In the lab, K2O2 (Cmce) shows a volume of 19.10 Å³/atom (diffraction). When K$_{2}$O$_{2}$ (potassium peroxide) [Cmce] is calculated with r2SCAN meta-GGA, the atomic volume is 19 Å³/atom.

When AgBiCu$_{15}$Ga$_{8}$Al$_{7}$Te$_{32}$ [P1] is calculated with HSEsol, the ΔE$_{f}$ is -0.4 eV/atom.

We ran r2SCAN meta-GGA on GdSiSe$_{3}$ [P2$_{1}$/c] and found that its ρ is 5.66 g/cm^3, its ΔE vs. competing phases is 0 meV atom⁻¹ and its E$_{coh}$ is 4.56 eV/atom.

We ran NEVPT2 on Mg2ZnO3 [P-3m1] and found that its E(³T_2) of Ni²⁺ is 1.14 eV, its Ni²⁺ ³A_2 → ³T_1(F) transition energy is 1.91 eV and its Ni(II) ³T1(P) d–d band energy is 3.46 eV.

When MoAsTe$_{2}$ [P$\bar{3}$m1] is calculated with HSE06 hybrid DFT, the calculated band gap is 1.0 eV.

We ran r2SCAN meta-GGA on CaCu$_{2}$ZrO$_{4}$ [Pbcm] and found that its atomic volume is 14 Å³/atom.

We ran r2SCAN meta-GGA on H in an interstitial position in MgZr$_{2}$N$_{3}$ [Pnma] and found that its E$_{b}$ of one added H atom is -1.35 eV, its excess volume of the cell with one added H atom over the pristine cell is 3.1 Å3 and its M$_{tot}$(host cell + one H atom) − M$_{tot}$(host cell) is 0.00 μB.

In the lab, TiO2 (phase not stated) shows a bulk modulus of 208 GPa. We ran r2SCAN meta-GGA on hollandite TiO2 [I4/m] and found that its incompressibility is 110 GPa.

We ran r2SCAN meta-GGA on FeCo$_{2}$NiPt$_{2}$ [Cmmm] and found that its ρ is 13.57 g/cm^3, its ΔE vs. competing phases is 52 meV atom⁻¹, its E$_{coh}$ is 5.19 eV/atom and its density of states at the Fermi energy is 0.67 per eV per atom.

When the Sc$_{2}$TiTa$_{2}$N$_{5}$(01$\bar{1}$8) surface [R$\bar{3}$m] is calculated with r2SCAN meta-GGA, the electron work function is 3.1 eV.

When Sc$_{5}$Zr$_{11}$HgB$_{30}$Bi [P3m1] is calculated with r2SCAN meta-GGA, the ΔE$_{f}$ is -1.0 eV/atom.

We ran r2SCAN+rVV10 on HfCl$_{2}$ (hafnium dichloride) [R3m] and found that its ΔE$_{f}$ is -1.9 eV/atom.

We ran r2SCAN+rVV10 on NaBiS$_{2}$ (sodium bismuth sulfide) [C2/c] and found that its ρ is 5.27 g/cm^3, its ΔE vs. competing phases is 8 meV atom⁻¹ and its E$_{coh}$ is 3.34 eV/atom.

When K$_{3}$BiCl$_{6}$ [P2$_{1}$/c] (spin-unpolarized) is calculated with HSEsol, the ΔE$_{f}$ is -1.7 eV/atom.

When SrCa$_{3}$Ni$_{13}$ [R3m] is calculated with r2SCAN meta-GGA, the ΔE$_{f}$ is 0.0 eV/atom.

When Cd$_{7}$Zn$_{2}$S$_{8}$Cl$_{2}$ [P$\bar{4}$m2] is calculated with r2SCAN+rVV10, the total magnetic moment per atom is 0.0 μB per atom.

When Li$_{2}$Sr$_{3}$Mg$_{2}$Al$_{2}$N$_{6}$ [Cm] is calculated with r2SCAN meta-GGA, the elastic shear modulus is 75 GPa and the modulus of elasticity in tension is 182 GPa.

When the (100) surface of Li2ZnSe2 [P-4m2] is calculated with r2SCAN+rVV10 (remark: may be polar), the E$_{surf}$ is 0.6 J/m².

When Dy3InSe6 [Pnnm] (gap: HSE06, wavelength: 589, thickness: 500) is calculated with r2SCAN meta-GGA (remark: 4f levels left out), the calculated Kane parameter E$_{p}$ for the transition across the lowest direct bandgap is 0.00 eV.

We ran HSE06 hybrid DFT on NaMgAlP$_{2}$ [P2$_{1}$/c] and found that its calculated band gap is 2.6 eV.

We ran r2SCAN+rVV10 on the (001) facet of LuTe$_{3}$ (lutetium tritelluride) [P2$_{1}$/c] and found that its E$_{surf}$ is 0.1 J/m².

When V4Pt2C3 [P-3m1] is calculated with r2SCAN meta-GGA, the atomic volume is 11 Å³/atom.

When Zr4NbSi4 [Pnma] is calculated with r2SCAN meta-GGA, the incompressibility is 150 GPa.

We ran r2SCAN meta-GGA on In$_{2}$Ti$_{10}$N$_{9}$ [R$\bar{3}$m] and found that its atomic volume is 11 Å³/atom.

We ran r2SCAN+D4 on Sc$_{2}$Al$_{2}$Te$_{5}$ [P6$_{3}$/mmc] and found that its barrier height for layer gliding is 1.93 meV/Å^2 and its sliding barrier ΔE$_{slide}$ (larger value if there are two inequivalent gaps) is 1.93 meV/Å^2.

We ran RPBE on the (100) surface of LuIr4B4 [P42/n] and found that its RPBE ΔE$_{ads}$(*C) is 2.51 eV.

When the NiAs-type nickel antimonide(20$\bar{2}$1) surface (spin-unpolarized) is calculated with DFT (PBEsol), the E$_{surf}$ is 1.0 J/m².

When Li$_{12}$Nb$_{4}$O$_{15}$(O$_{2}$) [Cm] is calculated with derived from HSE06, and from the study of self-trapping (r2SCAN, with the carrier's self-interaction removed), with any spin-orbit correction, the calculated bandgap with any SOC correction, minus the depth of the hole polaron level is 2.42 eV.

When La$_{5}$O$_{4}$Se$_{2}$F$_{2}$ [R$\bar{3}$m] is calculated with r2SCAN meta-GGA, the ρ is 6.19 g/cm^3, the ΔE vs. competing phases is 20 meV atom⁻¹, the E$_{coh}$ is 6.46 eV/atom and the density of states at the Fermi energy is 0.19 per eV per atom.

When Li$_{2}$TeF$_{6}$ [P$\bar{3}$1m] is calculated with r2SCAN meta-GGA, the atomic volume is 11 Å³/atom.

We ran r2SCAN+rVV10 on Ge3I4Br2 [Fdd2] and found that its ΔE$_{f}$ is -0.3 eV/atom.

When Ca$_{2}$Mo$_{3}$O$_{8}$ [P$\bar{1}$] is calculated with r2SCAN+U, the ΔE$_{f}$ is -2.5 eV/atom.